As measured, BaSbO2Cl (Cmcm) has a volume of 20.63 Å³/atom (diffraction). We ran MACE-MPA-0 (machine-learned potential) on BaSbO2Cl in #63 and found that its atomic volume is 21.9 Å³/atom.
We ran MACE-MPA-0 (machine-learned potential) on Cd3Se2S in #36 and found that its atomic volume is 28.9 Å³/atom.
Experiment gives PbS (Fm-3m) a volume of 25.98 Å³/atom (200 K, diffraction). We ran GGA-PBEsol on galena (PbS) in Fm-3m and found that its atomic volume is 25.7 Å³/atom.
We ran GGA-PBE on TiMo5 in P2/m and found that its atomic volume is 15.8 Å³/atom.
We ran PET-OMat-S+D3(BJ) (machine-learned potential) on YBi2SbS6 in #8 and found that its atomic volume is 24.9 Å³/atom.
When ordered BiSbSe1.5Te0.25S1.25 in #6 is calculated with PET-MAD-S 1.6+D3(BJ) (machine-learned potential), the atomic volume is 27.3 Å³/atom.
When Th2AsP in P4/mmm is calculated with r²SCAN, the atomic volume is 23.4 Å³/atom.
In the lab, YN (Fm-3m) shows a volume of 14.65 Å³/atom (diffraction). When rock-salt YN is calculated with r²SCAN, the atomic volume is 14.7 Å³/atom.
As measured, InP (F-43m) has a volume of 25.41 Å³/atom (diffraction). When zinc-blende InP is calculated with GGA-PBE, the atomic volume is 26.3 Å³/atom.
Measurements on AlN (P63mc) find a volume of 10.43 Å³/atom (diffraction). When w-AlN is calculated with GGA-PBEsol, the atomic volume is 10.5 Å³/atom.
In experiments on MnNi3 (Pm-3m), the volume is 11.60 Å³/atom (diffraction). When L12 MnNi3 in Pm-3m is calculated with PET-OMat-S (machine-learned potential), the atomic volume is 11.2 Å³/atom.
We ran MACE-MPA-0 (machine-learned potential) on Mg3ZnO4 in C2/m and found that its atomic volume is 9.8 Å³/atom.